NaBiS2 [P4/mmm], at 2 GPa by r²SCAN → calculated energy band gap 0.0 eV [experiment: NaBiS2 (alloy, Fm-3m): band gap = 1.4 eV (nanostructure, optical absorption)]